Calculated properties

compound, space group, case, method, mean atomic volume [A^3/atom], measured
HfIrCu, "Cmcm, orthorhombic", -, GGA-PBEsol, 15.8, -
CuNiPt6, "I4/mmm, tetragonal", -, GGA-PBEsol, 14.0, -
Heusler Co2MnGa, "Fm-3m, cubic", +3.6% biaxial strain in the (001) plane, GGA-PBEsol, 11.5, -
thoreaulite (Ta2SnO6), -, +1% uniaxial strain along [010], PET-OMAD-S+D3(BJ) (machine-learned potential), 12.6, unstrained Ta2SnO6 (Cc): volume 12.85 Å³/atom (diffraction)
Al2TiO5, "Pnnm, orthorhombic", -, HSE, 11.7, -
Ti2Si5C7, "R3m, rhombohedral", -, PET-OMat-S (machine-learned potential), 11.3, -
BaLaCoRuO6, I-4, -, GGA-PBEsol, 12.2, -
ordered SnS0.4Te0.6, "R-3m, rhombohedral", -, PET-OMAD-S (machine-learned potential), 27.8, -
Sc3C2, "R-3m, rhombohedral", -, GGA-PBEsol, 16.2, -
Cs2PoI6, "Fm-3m, cubic", +3% biaxial strain in the (110) plane, r²SCAN, 50.2, unstrained Cs2PoI6 (Fm-3m): volume 45.52 Å³/atom (diffraction)
NiPd5Si3, I-4m2, -, HISS, 14.6, -
In2Al3BN6, "R3, rhombohedral", -, GGA-PBEsol, 11.5, -